DFT results

Formula  Symmetry  System  Functional  Result  measured
IrCo2Ni2  #83  superlattice period 1 + 1  PBEsol  ρ_calc 12.68 g/cm3; average nearest-neighbor distance ⟨dNN⟩ 2.468 Å; a-axis lattice constant 5.581 Å; c lattice constant 3.594 Å; average bond length from Ni to its 12 closest atoms 2.510 Å; average bond length from Co to its 12 closest atoms 2.510 Å  -
HfSSe  -  two-dimensional (2D) nanosheet, bilayer, parallel stacking, Se over Hf  PBEsol  calculated VBM–CBM gap 0.69 eV  -
ordered ZnSe0.25Te0.75  #160  -  MACE-MPA-0 (machine-learned potential)  volume 28.3 Å³ per atom  -
IrGe  Pnma  -  r2SCAN+SOC  formation enthalpy -0.31 eV per atom  formation enthalpy = -0.3431 eV/atom (direct synthesis calorimetry)